Calculated properties

| Crystal | Space group | Case | Theory | Remark | Result | measured |
|---|---|---|---|---|---|---|
| TaRuRhTi | P4mm | - | r2SCAN | - | density 11.89 g/cm³; mean distance to the nearest neighbour 2.652 Å; lattice constant a 2.978 Å; lattice constant c 6.818 Å; mean distance from the Ti site to its 8 nearest neighbours 2.621 Å | - |
| BaCl<sub>2</sub> | Fm-3m | cell parameters taken from SrCl<sub>2</sub> | revPBE+D3 | - | shear modulus (Hill average) 12.69 GPa; Young's modulus (Hill average) 35.16 GPa; elastic constant C11 75.56 GPa; elastic constant C12 39.18 GPa; elastic constant C44 9.93 GPa | - |
| RuRhAl<sub>2</sub> | P4/mmm | superlattice, 1/1 stacking | PBEsol | - | formation energy -0.89 eV per atom | - |
| MgZn<sub>2</sub>Se<sub>3</sub> | I-4m2 | - | MS2 | doubtful: it includes the strain energy of another functional's geometry | formation energy -0.88 eV per atom | - |
| NbC | P-6m2 | cell parameters taken from MoC | PBE+SOC | - | calculated band gap 0.00 eV | unstrained NbC (NaCl type, Fm-3m): band gap 0 eV (a metal, no gap) |
| CsCl-type ScCu | - | - | PET-OMAD-S (machine-learned potential) | - | longitudinal speed of sound in a polycrystal 5.152 km/s; transverse speed of sound in a polycrystal 2.734 km/s; elastic Debye temperature 357.0 K | - |
| Be | P63/mmc | - | PBEsol | - | electrons' mean free path at 300 K 60.91 nm | - |
| Ti<sub>2</sub>CO | R-3m | - | r2SCAN | - | lowest optical phonon at the zone centre (negative if imaginary) 236.4 cm⁻¹ | - |
| ScAlN<sub>2</sub> | P3m1 | (0001) biaxial strain, ε<sub>∥</sub> = -4.5%, ε<sub>⊥</sub> = 0 | LAK | - | calculated band gap 3.44 eV | - |
| vacancy-ordered double perovskite Cs<sub>2</sub>TeCl<sub>6</sub> | - | - | LAK | doubtful: it includes the strain energy of another functional's geometry | formation energy -1.59 eV per atom | - |
| cassiterite (SnO<sub>2</sub>) | - | under 1.5 GPa pressure | PBE0@PBE | - | calculated smallest direct gap 3.525 eV | SnO2 (rutile, P42/mnm) at ambient pressure: band gap 3.8 eV (powder, UV-vis-NIR diffuse reflectance) |
| Cu2O | Pn-3m | at 4 GPa | PW91 | - | calculated smallest direct gap 0.628 eV | Cu2O (cuprite, Pn-3m) at ambient pressure: band gap 2.17 eV |
| Cu | Fm-3m | - | PBEsol | - | density of states within about 0.2 eV of the Fermi level 0.298 states/eV per atom; mean Fermi velocity 10.87 10⁵ m/s; Drude plasma energy (mean over directions) 9.078 eV; resistivity times mean free path, ρλ (mean over directions) 6.523 10⁻¹⁶ Ω m² | plasma energy 9.3 eV (bulk, Drude parameter) |
| AlB<sub>2</sub>N<sub>3</sub> | Cmc2<sub>1</sub> | - | PBEsol | - | calculated band gap 4.76 eV | - |
| SrPd | Cmcm | - | PBEsol | without LO-TO splitting | highest zone-center phonon frequency 153 cm⁻¹ | - |
| W<sub>3</sub>Mo | Pm-3m | - | revTPSS | - | density of states within about 0.2 eV of the Fermi level 1.275 states/eV per atom; mean Fermi velocity 4.255 10⁵ m/s | - |